Rh4Co [#12], (100) face, 11.4 Å film / DFT-PBEsol / calculated energy gap: 0.00 eV
NbV3Rh4In2 [#38] / DFT-r2SCAN / calculated density: 9.606 g/cc / mean nearest-neighbour (NN) spacing: 2.633 Å / lattice constant a: 4.255 Å / b: 4.255 Å / lattice parameter c: 16.94 Å / mean interatomic distance between vanadium and its 8 nearest neighbouring atoms: 2.619 Å
SnGe4CSi2 [#1] / DFT-PBEsol / B_0: 88 GPa
In2CuAu3Sn3 [#156], (11-20) face, 6.9 Å film / DFT-HSE06 / E_vac − E_F: 4.31 eV
Ru5Co2 [#166], (11-20) face, 4.0 Å film / DFT-PBEsol / mean nearest-neighbour (NN) spacing: 2.413 Å / vertical distance between the film's topmost and bottommost nuclei: 2.451 Å / minimum interatomic distance: 2.186 Å
LuFe2 [#194], neutral V_Fe (site 1 of 2), 36-atom cell / PBEsol+DMFT / largest paramagnetic-state d-shell local moment at long times: 1.179 μ_B / largest instantaneous d-electron local moment: 2.103 μ_B
SiSb2Te4 [#166] / optPBE-vdW / effective mass of electrons: 0.09 mₑ
Ru2O5 [#12], neutral V_O (site 2 of 3), 28-atom cell / DFT-PBEsol / DOS near E_F (about ±0.4 eV): 0.513 states/eV per atom
Y3Cu2In3 [#189] / PET-OMat-S (machine-learned potential) / B_0: 63 GPa
β1-Ni3Si, Li_Ni, 1 in 24 / r2SCAN+rVV10 / DOS near E_F (about ±0.4 eV): 0.504 states/eV per atom
Sc2Pd3Al [#164], In_Al, 1 in 8 / GAM / DOS near E_F (about ±0.4 eV): 0.649 states/eV per atom
Cs2NbSeCl5 [#107], (100) face, 10.9 Å film / GAM / calculated minimum direct band gap: 1.638 eV
Si [#11] / RS-DDH / calculated widest band gap in the vicinity of the Fermi level: 1.264 eV / calculated HOMO-LUMO gap: 1.264 eV; vs experimental value: Si (diamond cubic, Fd-3m): band gap = 1.12 eV (300 K, absorptance spectroscopy with Tauc analysis)
Ti5Si3 [#193], Al_Si, 1 in 18 / DFT-PBEsol / DOS near E_F (about ±0.4 eV): 0.699 states/eV per atom
Hf6NiTe2 [#157], neutral Ni_Hf (14-fold site), 27-atom cell, from the pure elements / r2SCAN+rVV10 (remark: doubtful: it includes the strain energy of another functional's geometry) / energy of formation: 1.21 eV
orthorhombic La2CuO4, Al_Cu, 1 in 4 / optB88-vdW / DOS near E_F (about ±0.4 eV): 0.086 states/eV per atom
RhCoZnSn [F-43m], (110) surface, 4.3 Å film / DFT-HSE06 / total magnetic moment per atom: 0.54 μB per atom
Cd2Zn4S3Se3 [#156], neutral S_i, 48-atom cell / DFT-HSE06 / calculated widest band gap in the vicinity of the Fermi level: 1.717 eV / calculated HOMO-LUMO gap: 1.717 eV
BiSbTe2Se, isolated sheet / PBEsol+D3 / IP: 5.21 eV
MnV2S6 [C2/m], sheet, 1 layer / optPBE-vdW (remark: doubtful: it includes the strain energy of another functional's geometry) / ΔH_f: -0.84 eV/atom
RbLiCrO4 [#159], neutral V_Rb, 42-atom cell, from the pure elements / r2SCAN+rVV10 (remark: doubtful: it includes the strain energy of another functional's geometry) / energy of formation: 6.15 eV
PtGaAl4 [#141], (110) face, 4.2 Å film / DFT (LDA) / E_vac − E_F: 4.43 eV
Mo4S2Se5Te [#156], neutral S_Se (site 2 of 5), 36-atom cell, from the pure elements / MACE-MPA-0 (machine-learned potential) (remark: doubtful: it includes the strain energy of another functional's geometry) / energy of formation: -0.31 eV
anti-B-sesquioxide-type Mg3N2 / DFT-r2SCAN / minimum interatomic distance: 2.022 Å
YFe2BSi [I4mm], neutral B vacancy, 25-atom cell, from the pure elements / DFT-HSE06 (remark: doubtful: it includes the strain energy of another functional's geometry) / energy of formation: 1.52 eV
EuBrI [#62], neutral V_I, 24-atom cell / DFT-r2SCAN / calculated widest band gap in the vicinity of the Fermi level: 0.318 eV / calculated HOMO-LUMO gap: 0.302 eV
Zr3Ti2C4N [Imm2] / PET-OMat-S (machine-learned potential) / ΔH_f: -1.04 eV/atom
YScAs [#129], (100) face, 10.2 Å film / DFT-HSE06 / calculated energy gap: 0.00 eV
NbMoRuC [#187], (11-20) face, 6.0 Å film / r2SCAN+D3(BJ)-ATM / calculated energy gap: 0.00 eV
Na4MgSi2Se6 [C2] / SevenNet-l3i5 (machine-learned potential) / ΔH_f: -0.96 eV/atom
Sc4IrCu2Zn [#166], (10-10) face, 6.6 Å film / DFT-PBEsol / specific surface energy: 1.68 J/m²
Sr2Pt4Zn3Ga [#115], neutral V_Pt (site 1 of 3), 30-atom cell / r2SCAN-L / DOS near E_F (about ±0.4 eV): 0.366 states/eV per atom